Within vdW-DF3-opt2, Nb3Te4 (#176) is found to have an atomic volume of 25.9 Å^3/atom. Experiment gives it a volume of 25.69 Å³/atom (diffraction).
Within r2SCAN+rVV10, CaInAlS4 (#63) (remark: doubtful) is found to have a directionally averaged hole effective mass (harmonic mean) of 1.359 m_0.
K3Sc3Se2STe3 (#8) (+1.6% strain applied along the [100] axis) was studied in DFT-r2SCAN, where its static dielectric constant κ equals 14.6.
Within HSEsol, HgGaAlSeTe3 (#1) is found to have a calculated band gap of 1.90 eV.
Within DFT-HSE06, MgZr3 (Cmcm) is found to have an atomic volume of 23.0 Å^3/atom.
AgPtPd2 (#123) (at the lattice parameters of MgPtPd2) was studied in DFT-PBEsol, where its direction-averaged Drude plasma frequency equals 6.627 eV, its ħω_p,ab equals 6.466 eV, its ħω_p,c equals 6.938 eV, its direction-averaged ρλ equals 6.458 10⁻¹⁶ Ω m², its ρ_0λ within the basal plane equals 6.753 10⁻¹⁶ Ω m² and its bulk resistivity × MFP, c direction equals 5.940 10⁻¹⁶ Ω m².
BaZn2Al (R-3m) was studied in vdW-DF3-opt2, where its atomic volume equals 24.5 Å^3/atom.
RbK2Br3 (#164) was studied in DFT-r2SCAN, where its atomic volume equals 37.8 Å^3/atom.
Within DFT-HSE06, Y3LiAl3Ge2 (#189) is found to have an atomic volume of 20.0 Å^3/atom.
Within DD-r2SCANH, MgTiRhGa (#216) is found to have a calculated band gap of 1.07 eV.
Within DFT-r2SCAN, ZrVW2 (#123) (at the lattice parameters of NbVW2) (remark: without LO-TO splitting) is found to have a highest Γ-point phonon frequency of 324 cm⁻¹.
Within DFT-HSE06, strontium disulfide (SrS2) (#71) (at the lattice parameters of BaS2) is found to have a nearest-neighbor distance averaged over all atoms of 2.474 Å and an average Sr-site bond length (8 nearest neighbors) of 3.226 Å.
beta-RbCuC2 was studied in DFT-PBEsol, where its static dielectric constant κ equals 7.2.
Within PET-OMAD-S (machine-learned potential), LaScPt2Zn (#119) ((001)-plane biaxial strain: -1.5%) is found to have an E_strain of 3.849 meV atom⁻¹ and a direction-averaged in-plane stress σ_ip (positive for tension) of -2.289 GPa.
Within DFT-HSE06, In2SbSe (#123) (at the lattice parameters of In2SbTe) (remark: without LO-TO splitting) is found to have a highest Γ-point phonon frequency of 134 cm⁻¹.
wurtzite cadmium monosulfide (+1.5% (11-20) biaxial strain, out-of-plane dimension fixed) was studied in DFT-PBEsol, where its E_strain equals 4.482 meV atom⁻¹ and its direction-averaged in-plane stress σ_ip (positive for tension) equals 1.909 GPa.
Within DFT-PBEsol, ZrMoGe4 (#65) is found to have a formation energy from the elements of -0.32 eV atom⁻¹.
Pt5Al (#123) was studied in DFT-PBEsol (remark: doubtful), where its ħω_p,c equals 4.579 eV.
Within DFT (LDA), Cd3Zn4Te7 (#160) is found to have a directionally averaged hole effective mass (harmonic mean) of 0.200 m_0.
Na8SF6 (#148) (at the lattice parameters of Ag8SF6) was studied in LDA+U, where its calculated band gap equals 2.66 eV.
BeZnS2 (#122) was studied in DFT-PBEsol, where its static dielectric constant κ equals 8.3.
Within DFT (LDA), BaSrCdF6 (#44) is found to have an average electronic part of the relative permittivity of 2.534 and a long-wavelength index of refraction (isotropic average) of 1.592.
Within DFT-PBEsol, RuCu2Al4 (#139) is found to have a room-temperature resistivity of 33.0 μΩ cm.
ordered Au2AgZn0.5Cd0.5 (#139) was studied in HSE03, where its atomic volume equals 17.6 Å^3/atom.
SrMg3SnN4 (#8) was studied in DFT-HSE06, where its calculated band gap equals 2.04 eV.
Within HISS, Ag2CdPbS2Se2 (#42) (remark: doubtful) is found to have a calculated E_g (direct) of 0.650 eV.
Within AM05, B7N6Sb (#160) is found to have a calculated band gap of 0.00 eV.
SrPb2Te3 (P-3m1) was studied in PET-MAD-S 1.6 (machine-learned potential), where its G_Hill equals 21.59 GPa, its Young's modulus E in the Hill approximation equals 54.57 GPa, its elastic stiffness coefficient c11 equals 65.79 GPa, its elastic stiffness coefficient c12 equals 19.78 GPa, its elastic stiffness coefficient c13 equals 30.08 GPa and its elastic stiffness coefficient c33 equals 54.98 GPa.
SbRh3 (Pm-3m) (on the lattice of VRh3) was studied in PBEsol+DMFT, where its calculated band gap equals 0.00 eV.
Within DFT-PBEsol, ordered In0.25Ga0.5Al0.25Sb (#38) is found to have a polycrystalline longitudinal sound velocity of 3.973 km/s, a polycrystalline shear wave velocity of 2.219 km/s and a θ_D^el of 236.2 K.
KYIn2I5Cl (P1) was studied in HISS, where its calculated band gap equals 3.73 eV.
Within DFT-PBEsol, La2Cu2GeAl (#187) (remark: without LO-TO splitting) is found to have a highest Γ-point phonon frequency of 282 cm⁻¹.